Computed values

crystal & space group & theory & atomic volume [Å³ per atom] & measured \\
\hline
Mo$_{2}$InKO$_{8}$ & Pnma, no. 62 & r2SCAN & 15.9 & volume = 15.81 Å³/atom (diffraction) \\
Pd$_{5}$MgCaP$_{2}$ & P4/mmm, no. 123 & r2SCAN & 15.8 & - \\
RbK2OI & P4/mmm & r2SCAN+rVV10 & 30.6 & - \\
NbCr$_{3}$Ag$_{2}$S$_{8}$ & P2/m, no. 10 & r2SCAN & 19.4 & - \\
Ta$_{2}$CuF$_{12}$ & P$\bar{1}$, no. 2 & r2SCAN+U+rVV10 & 13.0 & - \\
Tb2ZrS5 & Pnma & r2SCAN & 20.5 & - \\
RuTaSe$_{4}$ & Pmn2$_{1}$, no. 31 & r2SCAN+rVV10 & 21.5 & - \\
ordered TaGa$_{1.5}$Al$_{0.5}$ & C2/m, no. 12 & r2SCAN & 17.0 & - \\
InZnPtNi & F$\bar{4}$3m, no. 216 & r2SCAN & 14.9 & - \\
MnTiP & P$\bar{6}$2m, no. 189 & r2SCAN & 12.9 & - \\
Al$_{3}$Pr$_{2}$Ge$_{4}$ & Cmce, no. 64 & r2SCAN & 20.4 & - \\
C$_{17}$H$_{14}$ClNO & P2$_{1}$, no. 4 & r2SCAN+rVV10 & 10.3 & - \\